Li3SiC2 (space group Imm2, no. 44)
functional: HSE06@PBE
calculated min. direct gap: 1.989 eV

hexagonal BN, under uniaxial strain of +1.6% in the [11-20] direction
functional: HSE06@PBE
calculated min. direct gap: 4.793 eV
experimental value: BN (hexagonal (h-BN), P63/mmc): smallest direct gap 6.45 eV (film, doped, 300 K, photocurrent excitation spectroscopy)

AgTaO3 (space group Pm-3m), -1% biaxial strain in the (001) plane
functional: DFT (PBE)
calculated min. direct gap: 2.233 eV

rhombohedral GeSe, biaxially strained by +2% in the (0001) plane, cell otherwise fixed
functional: DFT (PBE)
calculated min. direct gap: 0.582 eV
experimental value: unstrained GeSe (orthorhombic layered, Pnma): smallest direct gap 1.21 eV (300 K, photoreflectance)

GaSbSe2Te, nanosheet
functional: PW91
remark: doubtful: the gap is so narrow that the bands may be crossed or inverted
calculated min. direct gap: 0.941 eV

Ca3PSb (space group Pmm2, no. 25)
functional: hybrid DFT (HSE06)
remark: doubtful: the step to a band edge, which was taken from another method's bands, may not hold here
calculated min. direct gap: 0.925 eV

Ru2GeSi (space group P2_1, no. 4), under uniaxial strain of +0.8% in the [010] direction
functional: HSE06@PBE
remark: doubtful: the step to a band edge, which was taken from another method's bands, may not hold here
calculated min. direct gap: 0.348 eV
experimental value: unstrained RuSi0.5Ge0.5 (alloy, P213): band gap 0.2 eV (electrical transport)

sodium bromide NaBr (space group F-43m, no. 216)
functional: DFT (PBEsol)
calculated min. direct gap: 4.151 eV
experimental value: NaBr (NaCl structure, Fm-3m): band gap 7.5 eV (approximate value)

aluminum indium oxide AlInO3 (space group R3c, no. 161), under biaxial strain of -0.8% in the (0001) plane
functional: HSE06@PBE
calculated min. direct gap: 4.116 eV

MnSbO3 (space group C2/c, no. 15), spin-unpolarized
functional: PBEsol+U
calculated min. direct gap: 0.686 eV

CdMgHF3 (space group Cmcm, no. 63), at a pressure of 9 GPa
functional: PBE0@PBE
calculated min. direct gap: 7.661 eV

calcium lead zirconium oxide CaPbZr2O6 (space group P4/mmm, no. 123)
functional: HSE06@PBE
calculated min. direct gap: 4.248 eV

indium gallium aluminum sulfide In2GaAlS6 (space group P-6m2, no. 187)
functional: DFT (PBEsol)
calculated min. direct gap: 0.379 eV

MgCdZn4O6 (space group P2/m), +1.6% biaxial strain in the (001) plane, other dimensions held
functional: revPBE
calculated min. direct gap: 1.028 eV

GeSi3O8 (space group P3, no. 143), under uniaxial strain of +1.6% in the [0001] direction, other dimensions fixed
functional: HSE06+D3(BJ)
calculated min. direct gap: 6.600 eV

TiSSe, nanosheet
functional: DFT (r2SCAN)
calculated min. direct gap: 0.904 eV

Nb2TaAsO10 (space group Pm, no. 6)
functional: DFT (PBEsol)
calculated min. direct gap: 0.718 eV

cesium rubidium zirconium chloride CsRbZrCl6 (space group F-43m, no. 216), under uniaxial strain of +0.8% in the [110] direction
functional: HSE06@PBE
calculated min. direct gap: 5.369 eV

CaCu2O2 (space group I41/amd), +1% biaxial strain in the (001) plane
functional: DFT (PBE)
calculated min. direct gap: 1.577 eV

ZnPtO3 (space group Cmcm), at 6 GPa
functional: DFT (r2SCAN)
calculated min. direct gap: 1.918 eV

α-quartz-type CO2, at a pressure of 2.5 GPa
functional: GW (G₀W₀@PBEsol)
calculated min. direct gap: 9.363 eV

WSeTe (space group P-6m2)
functional: DFT-LDA
calculated min. direct gap: 0.759 eV

tin sulfide SnS2, nanosheet
functional: rev-vdW-DF2
calculated min. direct gap: 0.950 eV

In4GaAs2P3 (space group I-4m2)
functional: DFT (PBE)
remark: doubtful: the gap is so narrow that the bands may be crossed or inverted
calculated min. direct gap: 0.076 eV